Calculated properties

DFT (r2SCAN) run on tetragonal YRu₄Si₆ (I4̄2m, tetragonal), uniaxial strain ε = -3% along [110] finished: volume = 15.9 Å³/atom
DFT (r2SCAN) run on orthorhombic SrCaIrPtSn₄ (Amm2, orthorhombic), under biaxial strain of +0.5% in the (001) plane finished: volume = 23.8 Å³/atom
rVV10 run on orthorhombic PbSnS₂ (Amm2, orthorhombic) finished: volume = 26.1 Å³/atom
DFT (r2SCAN) run on monoclinic Na₂GaI₃ (C2/m, monoclinic), C2/m configuration finished: volume = 34.6 Å³/atom
DFT (r2SCAN) run on triclinic Pt₄Ge (P1̄, triclinic) finished: volume = 15.4 Å³/atom
hybrid DFT (HSE06) run on monoclinic Mg₂WN₃ (C2/c, monoclinic) finished: volume = 11.7 Å³/atom
PET-OMAD-S (machine-learned potential) run on BeCd4Se5 (I-4) finished: volume = 25.4 Å³/atom
rVV10 run on orthorhombic NiPtSi₂ (Pmc2₁, orthorhombic) finished: volume = 14.1 Å³/atom
CHGNet 0.3.0+D3(BJ) (machine-learned potential) run on Sn2PtS3Se3 (P3m1), at 1.5 GPa (remark: doubtful: it relaxed to a cell whose proportions differ from the given one's by over 8%) finished: volume = 20.9 Å³/atom
DFT (r2SCAN) run on cubic ZrFeCo₄ (F4̄3m, cubic), under biaxial strain of -3.6% in the (001) plane finished: volume = 12.5 Å³/atom
PET-MAD-S 1.6+D3(BJ) (machine-learned potential) run on triclinic C₄H₁₅B₁₁Br₆Si (P1̄, triclinic) finished: volume = 13.3 Å³/atom [experimental value: volume 13.51 Å³/atom (150 K, diffraction)]
r²SCAN+rVV10 run on orthorhombic MgIrRuCoC (Pmmm, orthorhombic) finished: volume = 12.2 Å³/atom
r²SCAN+D3(BJ) run on triclinic C₁₈H₁₂P₄ (P1̄, triclinic), under 3 GPa finished: volume = 10.3 Å³/atom
r²SCAN+rVV10 run on TaNbVWTe8 (Cm), +1.5% biaxial strain in the (100) plane finished: volume = 27.1 Å³/atom
hybrid DFT (HSE06) run on monoclinic AlGaS₂Te (Cc, monoclinic) finished: volume = 25.9 Å³/atom
WC run on hexagonal C40 TiSi₂, under 4.5 GPa finished: volume = 13.6 Å³/atom [experimental value: TiSi2 (Fddd) at ambient pressure: volume 14.14 Å³/atom (diffraction)]
hybrid DFT (HSE06) run on rhombohedral MgMnRh₂ (R3̄m, rhombohedral) finished: volume = 14.5 Å³/atom
BEEF-vdW run on cubic Yb₃InC (Pm3̄m, cubic) finished: volume = 25.9 Å³/atom
DFT (PBEsol) run on tetragonal Ba₆SnSiO₂ (P4/mmm, tetragonal) finished: volume = 30.4 Å³/atom
rVV10 run on orthorhombic ordered Hf₀.₅Zr₀.₅Se₅ (Amm2, orthorhombic), under biaxial strain of -3.6% in the (001) plane finished: volume = 25.5 Å³/atom
DFT (r2SCAN) run on orthorhombic Zr₂TiRh₃ (Immm, orthorhombic) finished: volume = 17.0 Å³/atom
rVV10 run on monoclinic Ge₂H₁₂Ga₂N₂ (P2₁/c, monoclinic) finished: volume = 12.3 Å³/atom
PET-OMat-S (machine-learned potential) run on monoclinic Ni₈As₂P (C2/m, monoclinic) finished: volume = 11.7 Å³/atom
DFT (PBEsol) run on CuAl2-type Ta2Ni (I4/mcm) finished: volume = 15.2 Å³/atom [experimental value: volume 15.55 Å³/atom (diffraction)]